With DFT-PBEsol, we obtain for β-brass (CuZn) in No. 221 a volume of 12.4 A^3/atom. Experimentally, CuZn (Pm-3m) has a volume of 12.77 Å³/atom (diffraction).
Calculations on K2NaScF6 in P4/mmm with DFT (LDA) yield a theoretical band-gap energy of 4.83 eV.
Calculations on Hf7CN6 in No. 166 (+2% biaxial strain in (0001), no Poisson relaxation) with PET-OMat-S (machine-learned potential) yield an energy relative to the unstrained structure of 16.20 meV atom⁻¹ and a half-trace of the in-plane stress tensor (compression negative) of 10.58 GPa.
With DFT (LDA), we obtain for GaAlSb2 in Cm (-1.6% uniaxial strain along [001]) a theoretical band-gap energy of 0.22 eV.
With optB88-vdW, we obtain for ZrVSi2 in Pmmm a density of electronic states g(E) within roughly 0.2 eV on either side of the Fermi level of 0.733 states/eV per atom and an average band velocity magnitude at EF of 3.782 10⁵ m/s.
With GFN1-xTB (tight binding), we obtain for CuPt-ordered GaP0.5As0.5 a minimum optical phonon frequency ω_min at the Γ point (imaginary modes negative) of 58.96 cm-1.
With MACE-MPA-0 (machine-learned potential), we obtain for aluminum (Al) a compression modulus of 82 GPa. When it is measured, the bulk modulus is 75.5 GPa (99.996% purity).
With HSE06@PBE, we obtain for CsRbZrCl6 in No. 216 (+1.6% uniaxial deformation along [110], cell otherwise fixed) a theoretical band-gap energy of 5.36 eV.
Calculations on ordered Ga0.5Al0.5N in No. 141 (at 9 gigapascals) with DFT (LDA) yield a theoretical band-gap energy of 2.01 eV.
With DFT-PBEsol, we obtain for NiCu in No. 221 an average band velocity magnitude at EF of 2.160 10⁵ m/s, a polycrystalline shear modulus in the Voigt-Reuss-Hill approximation of 43.93 GPa, an elastic stiffness c44 of 138.1 GPa and a maximum site-projected spin moment of 0.126 μB.
Calculations on Sc3InN4 in Cmmm with GLLB-SC yield a hole conductivity effective mass (directional harmonic mean) of 0.575 m₀.
Calculations on HfWNb2N4 in No. 10 with PET-OMat-S (machine-learned potential) yield a compression modulus of 288 GPa.
With r2SCAN+rVV10, we obtain for WMo3Se8 in Pmm2 (-0.75% biaxial strain in the (010) plane) a cell length a of 3.285 Å, a lattice constant b of 13.16 Å, a unit-cell edge length c of 5.692 Å, a calculated density of 7.447 g/cm^3, a mean nearest-neighbour distance of 2.526 Å and a shortest bond length from W to its first coordination sphere of 2.524 Å.
With PET-OMat-S (machine-learned potential), we obtain for ordered Ga0.25Sc0.75N in No. 74 a volume of 11.2 A^3/atom.
Calculations on cubic GeTiO3 with DFT-r2SCAN (remark: without LO-TO splitting) yield a maximum zone-center phonon frequency (no LO-TO splitting) of 567 cm-1.
With DFT-PBEsol, we obtain for ordered Ga0.5Al0.5P in No. 160 a cell length a of 3.857 Å, a unit-cell edge length c of 37.78 Å, a calculated density of 3.247 g/cm^3, a mean nearest-neighbour distance of 2.360 Å, a shortest bond length from Ga to its first coordination sphere of 2.353 Å and a longest center-to-vertex distance in the Ga coordination polyhedron of 2.361 Å.